HSE06@PBE gives the (11-20) surface of AlGa2As3 [P3m1] (10.0 Å film) an electron affinity (EA) of 4.0 eV.

GGA-PBE predicts that a sheet of In6TeSe3S2 has an electron affinity (EA) of 4.5 eV.

GGA-PBE gives the (110) facet of Mg3ZnO4 (magnesium zinc oxide) [P4/mmm] (t_film = 6.3 Å) an electron affinity (EA) of 2.5 eV.

vdW-DF-C09 predicts that the (110) facet of chalcopyrite AgGaSe2 (t_film = 6.3 Å) has an electron affinity (EA) of 4.3 eV.

PBE+D3(BJ) gives a freestanding sheet of 1T-SnSSe (2 ML) (remark: doubtful) an electron affinity (EA) of 5.5 eV.

PBEsol+D3(BJ) gives a freestanding sheet of 2H-SnS2 (4 ML) an electron affinity (EA) of 5.2 eV. In experiments on SnS2 (P-3m1), the electron affinity is 4.16 eV (single crystal, 300 K, slight surface contamination, possible band bending, XPS and IPES).

GGA-PBEsol predicts that the (100) surface of In2O3 [Pbcn] (8.0 Å film) has an electron affinity (EA) of 4.6 eV. In experiments on In2O3 (Ia-3), the electron affinity is 4.5 eV.

LDA predicts that a freestanding sheet of Ga6 S1 Se3 Te2 has an electron affinity (EA) of 4.2 eV.

vdW-DF-cx gives a sheet of Ge2PBr [Pmn21] (2 layers) an electron affinity (EA) of 4.2 eV.

HSE06@PBE predicts that the (110) facet of Ge1 O4 Si1 [C2221] (t_film = 5.0 Å) has an electron affinity (EA) of 3.7 eV.

HSE06@PBE gives the (10-10) facet of alpha-GaN (t_film = 5.6 Å) an electron affinity (EA) of 3.7 eV. When it is measured, the electron affinity is 4.06 eV ((10-10) face, scanning tunnelling spectroscopy in vacuum).

GGA-PBEsol predicts that a neutral Te-on-Se antisite in a sheet of GeSb2SeTe3 (28-atom cell) (remark: doubtful) has an electron affinity (EA) of 4.0 eV.

LDA predicts that the (110) facet of chalcopyrite CuInTe2 (t_film = 4.3 Å) has an electron affinity (EA) of 4.1 eV.

HSE06@PBE predicts that the (11-20) facet of Ca2 Cl1 Sb1 [P3m1] (t_film = 4.6 Å) has an electron affinity (EA) of 2.5 eV.

revTPSS gives a sheet of SnBiSbS4 (remark: doubtful) an electron affinity (EA) of 5.1 eV.

GGA-PBEsol predicts that the (11-20) surface of InGaAsSb [P3m1] (4.4 Å film) has an electron affinity (EA) of 3.6 eV.